When cubic Mo1 Ta1 V4 (space group F-43m) is calculated with PET-OMAD-S (machine-learned potential), the VRH shear modulus G is 60.61 GPa, the Hill-averaged Young's modulus is 164.6 GPa, the elastic constant C11 is 285.9 GPa, the elastic constant C12 is 147.4 GPa and the elastic constant C44 is 55.44 GPa. When orthorhombic tin(II) oxide (SnO) (space group Cmc2_1) is calculated with HSE06@PBE, the calculated Eg is 2.09 eV. In experiments on SnO (P4/nmm), the band gap is 0.7 eV (indirect, optical absorption). We ran PET-OMat-S (machine-learned potential) on tetragonal Cd1 Cu4 Mg1 S8 Sn2 (space group P-42m) and found that its bulk modulus K is 63 GPa. We ran HSE06@PBE on tetragonal tungstia (space group P4/nmm) and found that its calculated Eg is 2.19 eV. Experimentally, WO3 (P21/c) has a band gap of 2.6 eV. When orthorhombic Mo3 S4 Se4 Ti1 (space group Pmm2) (biaxially strained by +2% in the (010) plane) is calculated with r2SCAN+rVV10, the unit cell dimension a is 3.328 angstrom, the unit-cell edge length b is 12.55 angstrom, the c is 5.799 angstrom, the volumetric mass density is 5.346 g/cm3, the mean NN distance is 2.484 angstrom and the minimum first-shell distance around Mo is 2.444 angstrom. When TiMoN2 (space group P-6m2) (+0.8% biaxial strain in the (0001) plane) is calculated with PBE, the ε⊥ (normal to the (0001) plane) is -0.298 %. When rhombohedral B1 In1 N2 (space group R3m) (at p = 2 GPa) is calculated with PBE, the calculated Eg is 0.80 eV. We ran rev-vdW-DF2 on WMo3Te8 (space group Imm2) (-1.5% biaxial strain in the (010) plane) and found that its calculated minimum direct band gap is 0.869 eV. When VSnTe4 (space group P2/m) is calculated with LDA (remark: doubtful: it includes the strain energy of another functional's geometry), the ΔHf is -0.18 eV per atom. We ran PET-OMat-S (machine-learned potential) on Hf3RuN4 (space group R-3m) (remark: without LO-TO splitting) and found that its maximum zone-center phonon frequency (no LO-TO splitting) is 560 1/cm. When orthorhombic Mg1 O4 Sn3 (space group Amm2) is calculated with rev-vdW-DF2, the V/N is 17.8 A^3/atom. When trigonal Cd3 Mg1 S2 Se2 (space group P3m1) is calculated with PET-MAD-S 1.6 (machine-learned potential), the bulk modulus K is 54 GPa. We ran PBEsol on tetragonal Co1 Mo1 Si2 Zr1 (space group I-4m2) (biaxially strained by -0.5% in the (001) plane) and found that its calculated Eg is 0.00 eV. When tetragonal Ca1 O2 Sn1 (space group P4mm) is calculated with PBE, the V/N is 18.7 A^3/atom. When tetragonal lanthanum copper oxyselenide (LaCuOSe) (space group P4/nmm) (biaxially strained by -1.5% in the (110) plane) is calculated with PBEsol, the hole conductivity effective mass (directional harmonic mean) is 0.552 m₀, the energy difference ΔE with respect to the unstrained lattice is 3.721 meV atom⁻¹ and the average in-plane normal stress (+ tensile, − compressive) is -2.224 GPa. Measurements on LaCuOSe (P4/nmm) find a hole mass of 1.6 m_e (film, 1.7e+21 carriers per cm³, Mg-doped, degenerate, Drude analysis with Hall data, free-carrier absorption). We ran GFN1-xTB (tight binding) on monoclinic Al2 As1 P1 (space group Cm) (at p = 3 GPa) and found that its V/N is 20.6 A^3/atom. We ran PBEsol on trigonal Hg1 Mn1 S1 Se1 (space group P3m1) (remark: doubtful) and found that its electronic DOS in a window of about ±0.2 eV centered on the Fermi energy is 0.075 states/eV per atom and its spin polarization near EF is 23.40 %. We ran MACE-MPA-0 (machine-learned potential) on monoclinic Co4 Ni1 Pt1 Ru2 (space group P2/m) (under biaxial strain of +3% in the (010) plane, other dimensions fixed) and found that its energy difference ΔE with respect to the unstrained lattice is 32.13 meV atom⁻¹ and its average in-plane normal stress (+ tensile, − compressive) is 12.72 GPa. When rhombohedral C1 Hf1 N1 V1 (space group R3m) is calculated with PET-OMat-S (machine-learned potential), the VRH shear modulus G is 146.5 GPa, the Hill-averaged Young's modulus is 366.9 GPa, the elastic constant C11 is 446.4 GPa, the elastic constant C12 is 152.1 GPa, the elastic constant C13 is 147.3 GPa and the elastic constant C33 is 438.1 GPa. We ran r2SCAN on rhombohedral Ir3 La1 (space group R-3m) (uniaxial strain ε = +2% along [1-100]) (remark: doubtful: the cells may differ in a second way, such as a distortion that only some of them made, so their differences needn't come from the stated change) and found that its electronic DOS in a window of about ±0.4 eV centered on the Fermi energy is 0.823 states/eV per atom, its energy difference ΔE with respect to the unstrained lattice is 2.047 meV atom⁻¹ and its σ (uniaxial, tension positive) is 2.996 GPa. We ran PBE on monoclinic Mg3 N2 O8 (space group P2_1/c) (uniaxial strain ε = -2% along [001]) and found that its hole conductivity effective mass (directional harmonic mean) is 6.189 m₀, its energy difference ΔE with respect to the unstrained lattice is 1.840 meV atom⁻¹ and its σ (uniaxial, tension positive) is -2.336 GPa. We ran PBEsol on tetragonal Cu2 Se2 Tl1 (space group I4/mmm) (biaxially strained by +1.2% in the (100) plane) and found that its c is 14.30 angstrom, its volumetric mass density is 7.933 g/cm3, its mean NN distance is 2.622 angstrom, its minimum first-shell distance around Tl is 3.361 angstrom, its maximum distance from Tl to its first-shell neighbors is 3.361 angstrom and its ε⊥ (normal to the (100) plane) is -0.982 %. Measurements on unstrained Cu2 Se2 Tl1 (I4/mmm) find a = 3.857, c = 14.041 Å (300 K, powder X-ray diffraction). When LiNbNCl (space group P-6m2) (at 3 GPa) is calculated with PBEsol, the unit cell dimension a is 3.012 angstrom, the c is 12.77 angstrom, the volumetric mass density is 4.941 g/cm3, the mean NN distance is 2.287 angstrom, the minimum first-shell distance around Nb is 2.155 angstrom and the maximum distance from Nb to its first-shell neighbors is 2.551 angstrom. We ran vdW-DF on cubic Ba1 O6 Sr1 Zr2 (space group Fm-3m) (at p = 16 GPa) and found that its me* is 0.46 m₀. We ran HSEsol on rhombohedral Hg1 Pb1 S1 Te1 (space group R3m) and found that its calculated Eg is 0.56 eV. When a 2D form of S1 Se1 Zr1 (same cell size and shape as SnSSe) is calculated with PBEsol, the EA is 5.21 eV. We ran LDA on Cu2HgHfS4 (space group I-42m) (remark: doubtful) and found that its hole conductivity effective mass (directional harmonic mean) is 1.037 m₀. We ran LDA on rocksalt rubidium fluoride and found that its me* is 0.45 m₀. When monoclinic Co1 Se4 V2 (space group C2/m) (uniaxial strain ε = -1% along [100]) is calculated with PBEsol, the electronic DOS in a window of about ±0.2 eV centered on the Fermi energy is 0.710 states/eV per atom, the energy difference ΔE with respect to the unstrained lattice is 0.854 meV atom⁻¹ and the σ (uniaxial, tension positive) is -1.742 GPa. We ran rigid-ion Morse (force field) on tetragonal Ba2 O6 Sn1 Zr1 (space group P4/mmm) (P4/mmm ordering, 67% unlike pairs) and found that its ΔE vs. I4/m order is 1.175 meV atom⁻¹. When NbW2MoS8 (space group P3m1) is calculated with GFN1-xTB (tight binding) (remark: without LO-TO splitting), the maximum zone-center phonon frequency (no LO-TO splitting) is 444 1/cm. When a 2D form of plumbous oxide (PbO) (same cell size and shape as SnO) is calculated with PW91, the calculated minimum direct band gap is 3.312 eV.